Calculated properties

[hybrid DFT (HSE06)] AgVF6 in C2/m: volume = 18.1 Å³ per atom
[DFT (r2SCAN)] TiLaO2N in No. 24: volume = 12.3 Å³ per atom
[HSE06+D3] CaGeBr4 in No. 166: volume = 29.8 Å³ per atom
[DFT (r2SCAN)] La2Ni3 in Cmce: volume = 18.9 Å³ per atom [expt.: volume = 19.68 Å³/atom (diffraction)]
[DFT (r2SCAN)] AgHg2BS4 in I-42m: volume = 20.9 Å³ per atom
[DFT (r2SCAN)] VTi2ScC4 in No. 65: volume = 10.3 Å³ per atom
[r2SCANh] In16PbSr15O40 in No. 1: volume = 15.5 Å³ per atom
[r2SCAN+rVV10] RhInSb in Aem2: volume = 20.3 Å³ per atom
[DFT (r2SCAN)] zircon-type TbPO4: volume = 12.1 Å³ per atom [expt.: volume = 12.19 Å³/atom (diffraction)]
[HSEsol] Mg2Ge3O8 in No. 12: volume = 10.1 Å³ per atom
[DFT (r2SCAN)] NaTiO4B in No. 62: volume = 10.8 Å³ per atom
[HSE06+D3] Ga4HgAs4Se in No. 8: volume = 23.1 Å³ per atom
[DFT (r2SCAN)] Nb6NaSe8 in No. 147: volume = 20.6 Å³ per atom
[hybrid DFT (HSE06)] Sb6O8S in R-3: volume = 17.5 Å³ per atom
[DFT (r2SCAN)] ullmannite-type IrSbSe in P213: volume = 20.1 Å³ per atom
[DFT (r2SCAN)] IrFe3Zr2 in No. 166: volume = 15.5 Å³ per atom